Q: What does DFT (PBEsol) give for ordered Mg₀.₅Zn₀.₅O (R3m) (-4.5% uniaxial strain along [11-20])?
A: The computed lowest direct bandgap is 1.502 eV.
In the lab, Mg0.5Zn0.5O (alloy, P63mc) shows a band gap of 4.5 eV (film).

Task: estimate the BLYP+U result for KTiF₅ (Immm).
Answer: computed lowest direct bandgap 4.282 eV

Q: What does MS0 give for HgZn₃Se₂Te₂ (Cm)?
A: The computed lowest direct bandgap is 0.311 eV.

Task: estimate the DFT-LDA result for BaSrF2Br2 (P4mm).
Answer: computed lowest direct bandgap 4.682 eV